Calculated properties

InGaSe2 [P63mc], -1.5% biaxial strain in the (0001) plane
functional: HSE06@PBE
calculated Eg (direct): 1.429 eV

CdSeMoO6, sheet, +3% biaxial strain in its plane
functional: WC
E_vac − E_VBM: 8.29 eV

hexagonal Zn₂Bi [P6₃/mmc]
functional: PET-OMAD-S (machine-learned potential)
frequency of the lowest Γ-point optical mode (negative values denote imaginary frequencies): -65.00 1/cm

monoclinic PdFe [C2/m]
functional: DFT-r2SCAN
electronic density of states near the Fermi level (within about 0.2 eV): 0.594 states/eV per atom
average Fermi velocity: 4.225 10⁵ m/s
spin polarization P close to the Fermi level: -59.49 %
max. atomic spin moment ms: 3.145 Bohr magnetons
experiment: PdFe (CuAuI type, P4/mmm): ordered moment 2.85 μB (for Fe)

monoclinic SnSi₂O₆ [C2]
functional: HSE06@PBE
calculated Eg (direct): 5.296 eV

orthorhombic ZrTi₂O [Cmmm], +5.4% [001]/[100] shear strain
functional: DFT-PBE
average nearest-neighbor distance: 2.230 angstrom
distance from titanium to the closest atom in its first coordination shell: 2.072 angstrom
longest Ti–X distance (X = first-shell neighbor): 2.111 angstrom

SnCd7S2Se6 [P4mm]
functional: DFT (LDA)
electronic density of states near the Fermi level (within about 0.4 eV): 0.179 states/eV per atom

monoclinic In₃P₂As [Cc]
functional: GFN1-xTB (tight binding)
frequency of the lowest Γ-point optical mode (negative values denote imaginary frequencies): 34.14 1/cm

tetragonal InNaO [P4/mmm]
functional: DFT-PBE
formation energy per atom: -0.91 eV per atom

trigonal SnSi₅ [P3m1]
functional: DFT-r2SCAN
formation energy per atom: 0.11 eV per atom

monoclinic CoPd₅Ge₂Si [Pm]
functional: MACE-MPA-0 (machine-learned potential)
formation energy per atom: -0.45 eV per atom

trigonal NbMoCSi [P3m1]
functional: DFT-PBE
electronic density of states near the Fermi level (within about 0.2 eV): 0.702 states/eV per atom
average Fermi velocity: 2.733 10⁵ m/s

monoclinic In₄GeO₈ [C2/m]
functional: DFT-PBEsol
D_calc: 6.353 g/cc
average nearest-neighbor distance: 2.009 angstrom
lattice parameter a: 12.89 angstrom
b: 3.237 angstrom
cell length c: 10.19 angstrom
angle β between the conventional lattice vectors a and c: 125.8 deg

Mg14ZnSb [P-6m2]
functional: DFT-r2SCAN
remark: doubtful: the k-mesh, or the interpolation on it, may be too coarse
lattice parameter a: 6.303 angstrom
cell length c: 10.13 angstrom

orthorhombic CaPbHf₂O₆ [Amm2]
functional: mBJ
calculated energy band gap: 4.43 eV

MgZnBr4 [P2/m]
functional: rev-vdW-DF2
lattice parameter a: 6.233 angstrom
b: 3.797 angstrom
cell length c: 6.582 angstrom
D_calc: 4.363 g/cc
average nearest-neighbor distance: 2.649 angstrom
angle β between the conventional lattice vectors a and c: 90.10 deg

hexagonal ordered Si₀.₅Ge₀.₅ [P-6m2], under biaxial strain of -1.5% in the (10-10) plane
functional: MS2
calculated energy band gap: 0.51 eV
experiment: Si0.5Ge0.5 (alloy, amorphous): optical gap 1.43 eV (film, hydrogenated a-Si,Ge:H, about 50 at.% Ge, magnetron sputtered, Tauc plot)

hexagonal VNbC₂ [P-6m2]
functional: DFT-PBE
electronic density of states near the Fermi level (within about 0.2 eV): 0.598 states/eV per atom
average Fermi velocity: 4.312 10⁵ m/s
Drude plasma energy ħω_p averaged over directions: 5.253 eV
basal-plane Drude plasma energy ħω_p: 4.542 eV
ħω_p,c: 6.443 eV
direction-averaged ρλ: 8.412 10⁻¹⁶ Ω m²

trigonal GaAl₂Sb₃ [P3m1], under 1 GPa pressure
functional: PET-OMat-S (machine-learned potential)
average volume per atom: 29.6 Å^3/atom

tetragonal ordered Ba₀.₅Sr₀.₅TiO₃ [I4mm], +2% [100] uniaxial strain
functional: rigid-ion Morse (force field)
remark: doubtful
average volume per atom: 12.6 Å^3/atom

trigonal zinc silicon nitride [P3m1]
functional: MACE-MPA-0 (machine-learned potential)
arithmetic mean of the Voigt and Reuss shear moduli: 87.15 GPa
E_Hill: 222.3 GPa
elastic constant C11: 289.1 GPa
elastic constant C12: 105.1 GPa
elastic constant C13: 76.16 GPa
elastic constant C33: 401.6 GPa

rhombohedral BiAlO₃ [R3c], under biaxial strain of -1.5% in the (0001) plane
functional: HSE06@PBE
calculated Eg (direct): 4.036 eV

cubic ordered Ta₀.₇₅Nb₀.₂₅C [Pm-3m]
functional: PET-OMat-S (machine-learned potential)
average volume per atom: 11.3 Å^3/atom

cubic zirconium(IV) silicate [F-43m]
functional: DFT-PBEsol
remark: without LO-TO splitting
top zone-centre optical mode: 1049 1/cm
experiment: ZrSiO4 (zircon, tetragonal, I41/amd): highest zone-centre phonon 1008 cm⁻¹ (Raman spectroscopy)

monoclinic ordered Ge₀.₅Si₂.₅N₄ [Pm], -1% [100] uniaxial strain
functional: DFT-PBE
directionally averaged hole effective mass (harmonic mean): 1.105 m₀
energy relative to the unstrained structure: 1.076 meV per atom
uniaxial stress (tension positive): -2.792 GPa

monoclinic Ti₂SiO₆ [C2], -1% [001] uniaxial strain
functional: rigid-ion Morse (force field)
average volume per atom: 16.4 Å^3/atom

AgGaO2 [P63/mmc], on the lattice of AgAlO2
functional: DFT (LDA)
calculated energy band gap: 0.94 eV
experiment: unstrained AgGaO2 (α, R-3m): band gap 2.4 eV

cubic ordered Ge₀.₁₂₅Si₀.₈₇₅ [P-43m], -1% [111] uniaxial strain
functional: MACE-MPA-0 (machine-learned potential)
frequency of the lowest Γ-point optical mode (negative values denote imaginary frequencies): 128.8 1/cm

Mo3SnSe8 [Pmm2], on the lattice of Mo3SnS8
functional: DFT-PBE
electronic density of states near the Fermi level (within about 0.4 eV): 0.293 states/eV per atom

LiZnPS4 [I-4], at 0.5 GPa
functional: DFT-PBE
lattice parameter a: 5.780 angstrom
cell length c: 9.057 angstrom
D_calc: 2.541 g/cc
average nearest-neighbor distance: 2.159 angstrom
experiment: LiZnPS4 (I-4) at ambient pressure: a = 5.738, c = 8.914 Å (diffraction)

tetragonal Sr₃HfTi₂O₉ [P4/mmm], under 7.5 GPa pressure
functional: HSEsol
calculated energy band gap: 3.33 eV

trigonal YScLa₂O₆ [P-3m1]
functional: DFT-r2SCAN
electron band mass: 0.55 m₀